[SevenNet-0 (machine-learned potential)] NiCoY2O6 [P4mm, no. 99]: volume per atom = 11.5 A^3/atom
[PET-OMat-S (machine-learned potential)] MgCr4S6 [R-3]: formation energy = -0.73 eV/atom
[rev-vdW-DF2] TaTiTe4 [P-3m1, no. 164], uniaxial [11-20] strain of -4.5%: near-Fermi-level density of states (DOS, window half-width ≈ 0.2 eV) = 0.644 states/eV per atom, energy relative to the unstrained structure = 14.53 meV atom⁻¹, σ (uniaxial, tension positive) = -3.839 GPa
[DFT-LDA] CoSbO3 [P4mm, no. 99], (001)-plane biaxial strain: +1.6%: largest single-site spin moment (m_max) = 2.631 Bohr magnetons
[DFT (PBEsol)] tetragonal YOCl [P4/nmm], -1.5% biaxial strain in the (001) plane (remark: without LO-TO splitting): top zone-centre optical mode = 541 1/cm
[Stillinger-Weber (force field)] Hg2ZnS2Se [P3m1]: polycrystalline shear modulus in the Voigt-Reuss-Hill approximation = 25.69 GPa, VRH Young's modulus = 68.62 GPa, elastic tensor component C11 = 105.5 GPa, elastic tensor component C12 = 52.97 GPa, elastic tensor component C13 = 48.99 GPa, elastic tensor component C33 = 113.7 GPa
[optB88-vdW] BaTiO3 [Amm2], -1% biaxial strain in the (001) plane: energy relative to the unstrained structure = 3.097 meV atom⁻¹, average in-plane stress (tensile positive) = -3.516 GPa
[rigid-ion Morse (force field)] zinc metastannate [C2/m, no. 12], uniaxial [001] strain of +4.5%: volume per atom = 12.2 A^3/atom
[DFT (PBE)] Hf4CdAlC2 [P-6m2]: near-Fermi-level density of states (DOS, window half-width ≈ 0.2 eV) = 0.448 states/eV per atom
[WC] B2 ZnAg (remark: doubtful: it includes the strain energy of another functional's geometry): energy relative to the P4/mmm phase = 0.26 meV atom⁻¹
[DFT (PBEsol)] ReMoTe4 [P-6m2, no. 187] (remark: doubtful: it includes the strain energy of another functional's geometry): formation energy = 0.05 eV/atom
[DFT (PBEsol)] NiCoSi4 [P4/mmm, no. 123], under an applied pressure of 6 GPa: unit-cell edge length a = 3.736 Å, cell length c = 5.273 Å, ρ_calc = 5.189 g/cm³, mean nearest-neighbor separation = 2.278 Å, shortest Co–X distance (X in the first shell) = 2.274 Å, longest center-to-vertex distance in the Co coordination polyhedron = 2.274 Å
[PBE+D3(BJ)] Cd3SSeTe [Cm, no. 8], Cm configuration, 57% heteroatomic pairs: volume per atom = 29.7 A^3/atom
[r2SCAN meta-GGA] Hf3ZrSi2Ge2 [Pm, no. 6]: near-Fermi-level density of states (DOS, window half-width ≈ 0.2 eV) = 0.252 states/eV per atom
[DFT (PBE)] wurtzite aluminum arsenide, uniaxial [1-100] strain of -0.75% (remark: without LO-TO splitting): top zone-centre optical mode = 351 1/cm [experiment: unstrained AlAs (zinc blende, F-43m): highest zone-centre phonon 363 cm⁻¹ (Raman)]
[r2SCAN meta-GGA] WSSe [P-6m2], +2% biaxial strain in the (0001) plane, other dimensions held: orientationally averaged effective hole mass (harmonic average) = 0.629 mₑ
[PET-OMAD-S (machine-learned potential)] RbBSe3 [P2_1/c, no. 14], (100)-plane biaxial strain: -0.8%: energy relative to the unstrained structure = 0.362 meV atom⁻¹, average in-plane stress (tensile positive) = -0.302 GPa
[DFT (PBE)] CdCaPI [Pmm2, no. 25], under an applied pressure of 1 GPa: theoretical smallest direct gap = 1.689 eV
[PBE+U] Na2FeS2O6 [C2/m]: net spin moment = 0.00 μ_B/atom
[MACE-MPA-0 (machine-learned potential)] CaBa2As2 [Cmc2_1, no. 36]: formation energy = -1.13 eV/atom
[DFT (PBE)] rubidium-intercalated graphite (RbC8): volume per atom = 13.7 A^3/atom
[DFT (PBE)] In2GaAlS6 [P-6m2], at 1.5 GPa: theoretical band gap Eg = 0.35 eV
[r2SCAN meta-GGA] zinc blende silicon carbide, uniaxial [110] strain of +2.4%: energy relative to the unstrained structure = 8.636 meV atom⁻¹, σ (uniaxial, tension positive) = 11.05 GPa
[r2SCAN meta-GGA] corundum-type indium oxide, +1.5% [1-100]/[0001] shear strain: mean nearest-neighbor separation = 2.126 Å, shortest In–X distance (X in the first shell) = 2.124 Å, longest center-to-vertex distance in the In coordination polyhedron = 2.272 Å